DFT results

formula & symmetry & case & theory & remark & result & experiment \\
\hline
Ga$_3$BN$_3$P & P3m1, No. 156 & - & PBEsol+D3(BJ)-ATM & - & average volume per atom 11.4 Å³/atom & - \\
Ag$_2$Zr & I4/mmm, No. 139 & - & rVV10 & - & average volume per atom 19.6 Å³/atom & - \\
RhTiAs & F-43m, No. 216 & - & optB88-vdW & - & average volume per atom 17.3 Å³/atom & RhTiAs (Pnma): volume = 14.88 Å³/atom (diffraction) \\
InCuIrHf & F-43m, No. 216 & - & PET-OMAD-S (machine-learned potential) & - & modulus of rigidity (Hill average) 37.16 GPa; VRH-averaged elastic modulus E 103.8 GPa; C$_{11}$ 183.5 GPa; C$_{12}$ 158.8 GPa; C$_{44}$ 74.38 GPa; ν (Hill average) 0.396 & - \\
Hg$_3$Cd$_3$Se$_2$Te$_4$ & Cm, No. 8 & +2.4% strain along [010], no Poisson relaxation & DFT (r2SCAN) & without LO-TO splitting & ω$_{max}$(Γ) 166 cm-1 & - \\
PdTi$_2$ZrO & I4/mcm, No. 140 & - & SevenNet-l3i5 (machine-learned potential) & - & ΔE$_f$ -1.33 eV atom⁻¹ & - \\
antimony trioxide (Sb$_2$O$_3$) & P2$_1$/c, No. 14 & under biaxial strain of -2.4% in the (010) plane & rVV10 & - & average volume per atom 16.6 Å³/atom & unstrained Sb2O3 (Fd-3m): volume = 17.17 Å³/atom (diffraction) \\
ZnHg$_2$Cd$_2$Se$_5$ & Cm, No. 8 & under biaxial strain of -1.5% in the (001) plane & DFT-PBEsol & - & wavenumber of the lowest-lying optical phonon at the Brillouin zone centre (negative if imaginary) 20.64 cm-1 & - \\